monoclinic InRuO4 (P2/c, No. 13) | DFT-r2SCAN | calculated min. direct gap: 0.99 eV | calculated band gap including spin-orbit coupling: 0.90 eV
YS2 (P21/c) | r2SCANh | calculated min. direct gap: 2.07 eV | calculated band gap including spin-orbit coupling: 1.21 eV | theoretical density: 4.20 g cm⁻³ | formation energy ΔEcp relative to the most competing phases: 22 meV/atom; vs lab value: YS2 (phase not stated): density 4.35 g/cm³ (x-ray)
rhombohedral Li2Ta4O11 (R-3c, No. 167) | DFT-HSE06 | calculated min. direct gap: 5.18 eV
SiBCNH3Cl5 (P21/m) | DFT-HSE06 | calculated min. direct gap: 6.53 eV
Mg2Nb2O7 (P21/c) | DFT-HSE06 | calculated min. direct gap: 4.63 eV
Gd3AlO6 (Cmc21) | DFT-HSE06 | calculated min. direct gap: 5.99 eV | calculated band gap including spin-orbit coupling: 5.78 eV
K2PtTe2 (Immm) | DFT-HSE06 | calculated min. direct gap: 2.18 eV
tetragonal chalcocite (cuprous sulfide) | DFT-HSE06 | calculated min. direct gap: 1.89 eV; vs lab value: Cu2S (monoclinic low chalcocite, P21/c): smallest direct gap 1.28 eV (nanostructure, film, UV-visible reflectance)
tetragonal CaGeTe2 (P4/mmm, No. 123) | r2SCAN+rVV10 | calculated min. direct gap: 0.74 eV
cubic Ba2MgSeO6 (Fm-3m, No. 225) | DFT-HSE06 | calculated min. direct gap: 2.65 eV
Ba(BrO3)2 (Fdd2) | DFT-HSE06 | calculated min. direct gap: 6.28 eV
tetragonal BST50 (BaSrTi2O6) (P4/mmm, No. 123) | r2SCAN+U | calculated min. direct gap: 2.57 eV; vs lab value: BaSrTi2O6 (alloy, Pm-3m): smallest direct gap 3.96 eV (film, optical transmittance)